DFT results

| crystal | space group | case | method | remark | result | experiment |
|---|---|---|---|---|---|---|
| NaSb2 | Fd-3m, cubic | - | PBEsol+D3(BJ) | doubtful | density of states within about 0.2 eV of the Fermi level 0.323 states/eV per atom | - |
| Zr3TiO8 | P-4m2, tetragonal | 2 GPa | DFT (PBEsol) | - | change in volume -1.059 % | - |
| CaCdSn2 | P4/mmm | +2.4% biaxial strain in the (001) plane | PET-OMat-S (machine-learned potential) | - | volume 27 Å³ per atom | - |
| LaNaOS | P4/nmm, tetragonal | - | DFT (PBE) | - | elastic constant C33 88.13 GPa; elastic constant C44 14.36 GPa; Poisson's ratio (Hill average) 0.306; longitudinal speed of sound in a polycrystal 4.600 km/s; transverse speed of sound in a polycrystal 2.431 km/s; elastic Debye temperature 297.3 K | - |
| HfMn6Sn6 | P6/mmm | -0.75% uniaxial strain along [0001] | PET-OMat-S (machine-learned potential) | - | energy relative to the unstrained cell 0.620 meV/atom; uniaxial stress, positive in tension -1.526 GPa | - |
| CsRbAgAsCl6 | F-43m, cubic | - | MACE-MPA-0 (machine-learned potential) | - | energy of formation -1.3 eV per atom | - |
| Ge2SiN4 | P21/m, monoclinic | - | GLLB-SC | - | hole mass (harmonic mean over directions) 1.736 m_e | - |
| aluminum niobate (AlNbO4) | P-4m2, tetragonal | 20 GPa | DFT (LDA) | doubtful | mean electron mass 0.68 electron masses | - |
| Li2MgPb | Fm-3m | on the lattice of Li2CdPb | MACE-MPA-0 (machine-learned potential) | - | lowest optical phonon at the zone centre (negative if imaginary) 109.3 cm⁻¹ | - |
| sodium titanium disulfide (NaTiS2) | R-3m, rhombohedral | - | PET-OMat-S (machine-learned potential) | without LO-TO splitting | top optical phonon 356 cm⁻¹ | - |
| Sc2O3 | R3m | - | rigid-ion Morse (force field) | - | volume 13 Å³ per atom | Sc2O3 (Ia-3): volume = 11.92 Å³/atom (diffraction) |
| Mg3CdS4 | Pm-3m | - | PET-OMat-S (machine-learned potential) | - | volume 19 Å³ per atom | - |
| K3W4O12 | Im-3m, cubic | - | DFT (r2SCAN) | - | density of states within about 0.4 eV of the Fermi level 0.176 states/eV per atom | - |
| tin monoselenide (SnSe) | - | 2D sheet, both in-plane lattice constants changed by -1% | DFT (PBE) | doubtful: the k-points may have missed a band edge, or a crossing of bands | electron affinity 3.3 eV | - |
| Ir2PdNiSi4 | Pm, monoclinic | shear strain of +4.5% between the [100] and [010] directions | DFT (r2SCAN) | - | computed band gap 0.0 eV | - |
| Mg8S7Se | P3m1, trigonal | - | PBE+D3 | - | hole mass (harmonic mean over directions) 0.720 m_e | - |
| Mg2GeSiO6 | Cc | +2.4% biaxial strain in the (010) plane, other dimensions held | DFT (PBEsol) | - | energy relative to the unstrained cell 9.915 meV/atom; mean in-plane stress, positive in tension 6.302 GPa | - |
| SiGe | P-3m1, trigonal | biaxially strained by +4.5% in the (0001) plane, cell otherwise fixed | DFT (PBE) | - | energy relative to the unstrained cell 47.98 meV/atom; mean in-plane stress, positive in tension 7.000 GPa | - |
| TaMo3S6Se2 | Pm | -1% biaxial strain in the (001) plane | GFN1-xTB (tight binding) | - | density of states within about 0.4 eV of the Fermi level 0.272 states/eV per atom; energy relative to the unstrained cell 2.073 meV/atom; mean in-plane stress, positive in tension -1.848 GPa | - |
| LuBiAl2O6 | R3, rhombohedral | - | SevenNet-0 (machine-learned potential) | - | volume 11 Å³ per atom | - |
| LaScTiBiO6 | Pm, monoclinic | 6 GPa | DFT (PBE) | doubtful | density of states within about 0.2 eV of the Fermi level 0.043 states/eV per atom | - |
| CoNiSi4 | C2/m | -1.5% uniaxial strain along [001] | DFT (PBE) | - | longest distance from Si to its first shell of neighbours 2.728 Å; mean transverse strain 0.474 % | - |
| wurtzite AlN | P63mc | +2% uniaxial strain along [0001], other dimensions held | GW (G0W0@PBEsol) | - | computed smallest direct gap 5.639 eV | unstrained AlN (wurtzite, P63mc): band gap = 6.2 eV (300 K, direct) |
| barringerite (diiron phosphide) | - | - | DFT (PBE) | - | net moment 0.9 μB per atom | net moment = 0.98 μB/atom (by magnetisation measurements, on a single crystal) |